Calculated properties

crystal	symmetry	system	method	remark	result	observed
zinc cobalt gallium nitride (Zn2CoGaN)	No. 123	-	LDA (VWN)	-	density of electronic states g(E) within roughly 0.4 eV on either side of the Fermi level 0.605 states/eV per atom; near-EF spin polarization -3.03 %; maximum atom-resolved spin moment 0.258 μB	-
Ge4S2SeTe	No. 8	atomically thin sheet, 1 layer	rev-vdW-DF2	-	average distance from each atom to its closest neighbor 2.506 Å; z_max − z_min of the atomic positions 8.268 Å; lattice parameter a 7.768 Å; lattice parameter b 8.908 Å	-
In2GaAlSb2As2	No. 25	-	DFT-r2SCAN	doubtful: it includes the strain energy of another functional's geometry	formation energy per atom -0.3 eV per atom	-
Cs2Pb2Cl3IBr2	Pmm2	-	DFT (LDA)	-	average volume per atom 37 Å³ per atom	-
zinc blende gallium(III) antimonide	-	Vac_{Sb}^0 center, 32-atom cell, Sb-rich	DFT-PBE	doubtful	defect formation energy 2.6 eV	-
In2NAs	P-4m2	-	DFT-PBEsol	-	lattice parameter a 3.902 Å; unit-cell parameter c 5.556 Å; density 6.254 g/cc; average distance from each atom to its closest neighbor 2.324 Å; average distance from In to its 2 nearest neighbors 2.242 Å	-
GST-124	No. 160	Vac_{Te}^0 center (next to 3 Sb), 28-atom cell, from the pure elements	rev-vdW-DF2	-	defect formation energy 1.5 eV	-
hafnium titanium nitride (Hf5TiN6)	No. 164	-	PET-OMat-S (machine-learned potential)	-	formation energy per atom -1.8 eV per atom	-
stannic selenide	-	Bi_{Sn} center in a sheet, 8.33% Bi	HSE03	-	electron affinity (EA) 6.3 eV	-
Sc2TiSiO7	Cm	(010) surface, 13.0 Å film	SevenNet-l3i5 (machine-learned potential)	-	surface energy σ 1.2 J m⁻²	-
ZnSiN2	R3m	(11-20) surface, 7.6 Å film	HSE06@PBE	-	computed lowest direct band-gap energy E_dir 2.572 eV	-
intermetallic W2Mo(001)	No. 139	9.4 Å film	WC	-	density of electronic states g(E) within roughly 0.2 eV on either side of the Fermi level 1.020 states/eV per atom	-
gallium aluminum oxide (GaAlO3)	No. 161	(11-20)-oriented surface, 4.9 Å film	RPBE	doubtful: it includes the strain energy of another functional's geometry	surface energy σ 1.4 J m⁻²	-
Mg2ZnO3	C2/m	(001) surface, 11.3 Å film	vdW-DF-C09	-	computed energy band gap 2.2 eV	-
CdHgSSe(11-20)	No. 160	8.6 Å film	DFT-PBE	-	surface energy σ 0.2 J m⁻²	-
rock salt thallium monoiodide	-	S_{I} center, 1 in 16	DFT-PBE	-	computed maximum bandgap in the neighbourhood of the Fermi energy 1.874 eV; computed ε(lowest unoccupied) − ε(highest occupied) 0.000 eV	undoped TlI (Cmcm): band gap 2.8 eV
rubidium oxide (RbO)	No. 71	-	HSE06@PBE	-	computed lowest direct band-gap energy E_dir 3.590 eV	-
GeSb2SeTe3	No. 160	atomically thin sheet, 1 layer	r2SCAN+rVV10	doubtful	ionisation energy 4.7 eV	-
Mg2AsCl	R3m	-	DFT-PBEsol	-	lattice parameter a 4.366 Å; unit-cell parameter c 18.86 Å; density 2.544 g/cc; average distance from each atom to its closest neighbor 2.531 Å; min. internuclear distance 2.467 Å	-
In3Al2GaN6	Cm	-	PBEsol+D3	-	formation energy per atom -0.7 eV per atom	-
zinc blende cadmium(II) telluride	No. 216	-	DFT-PBE	-	lattice parameter a 6.619 Å; density 5.496 g/cc; average distance from each atom to its closest neighbor 2.866 Å; min. internuclear distance 2.866 Å	a = 6.477 Å, density 5.85 g/cm³ (polycrystal, hot-pressed)
indium gallium arsenide (InGa3As4)	No. 115	In_{i}^0 center, 32-atom cell, from the pure elements	MACE-MPA-0 (machine-learned potential)	-	defect formation energy 2.6 eV	-
zinc blende cadmium(II) selenide	No. 216	Vac_{Cd}^0 center, 32-atom cell	DFT-PBE	doubtful: the moment doesn't fit the electron count, so bands are partly filled on this k-mesh	net spin magnetization integrated over the cell 0.783 μB; maximum atom-resolved spin moment 0.071 μB	-
ZrSnS4	P2/m	sheet, 2 layers	optB88-vdW	-	electron affinity (EA) 6.5 eV	-
ZrHfS2Se2	No. 164	Zr_{Hf}^0 center, 24-atom cell, from the pure elements	DFT-PBEsol	doubtful: it includes the strain energy of another functional's geometry	defect formation energy 0.1 eV	-
Al2AsSb	No. 156	Vac_{As}^0 center (site 2 of 3), 48-atom cell, from the pure elements	PBEsol+D3(BJ)	doubtful: it includes the strain energy of another functional's geometry	defect formation energy 3.4 eV	-
Bi4O4Cl3Br	No. 38	-	PBE+D3(BJ)	-	computed lowest direct band-gap energy E_dir 2.488 eV	-
3R-molybdenum sulfoselenide	No. 160	-	PET-MAD-S 1.6+D3(BJ) (machine-learned potential)	-	average volume per atom 19 Å³ per atom	-
TiZrN2	P4/mmm	-	r2SCAN+SOC	-	density of electronic states g(E) within roughly 0.2 eV on either side of the Fermi level 0.410 states/eV per atom; average band velocity magnitude at EF 7.410 10⁵ m/s	-
Ge3C	No. 8	Al_{Ge} center (site 7 of 9), 3.7% Al	DFT-PBE	-	lattice parameter a 12.14 Å; lattice parameter b 3.591 Å; unit-cell parameter c 10.68 Å; ⟨dNN⟩ at the dopant site 1.986 Å; ΔV_atom/V_atom -0.654 %	-
tantalum zirconium nitride (Ta2ZrN3)	No. 189	(10-10)-oriented surface, 13.7 Å film	DFT-r2SCAN	-	surface energy σ 3.0 J m⁻²	-
Pd3Ni3Ge2Si	No. 6	-	DFT-PBEsol	-	density of electronic states g(E) within roughly 0.4 eV on either side of the Fermi level 0.274 states/eV per atom	-